DFT results

[GGA-PBE] Pt10Cd2AsP (I4/mmm): V/N = 16.4 Å^3/atom
[RPBE] CuInTe2 (I-42d), (110)-oriented surface, 4.4 Å film: specific surface energy = 0.19 J/m²
[GGA-PBEsol] hydrophilite (CaCl2) (remark: doubtful: the cells may differ in a second way, such as a distortion that only some of them made, so their differences needn't come from the stated change): static dielectric constant = 7.1 [expt.: static permittivity = 10.5 (deformed rutile)]
[GGA-PBEsol] Al5GaN6 (P31m), neutral nitrogen vacancy (site 2 of 3), 36-atom cell: computed largest spacing between adjacent energy levels near the Fermi level = 2.745 eV, computed energy gap between occupied and unoccupied states = 0.000 eV
[GGA-PBEsol] W4Mo3 (I4/mmm): D(E) averaged from about 0.4 eV below to about 0.4 eV above EF = 0.553 states/eV per atom
[HSE06@PBE] ordered Hg0.5Cd0.5S (P63mc), (10-10)-oriented surface, 7.2 Å film: computed minimum vertical band gap = 1.682 eV
[GGA-PBE] CdMgZn2S2Se2 (P2): electron band mass = 0.15 mₑ
[GW (G₀W₀@PBE)] CuPt-ordered GaP0.5As0.5: computed energy band gap = 1.60 eV [expt.: GaP0.5As0.5 (alloy, F-43m): band gap = 2.0 eV (300 K)]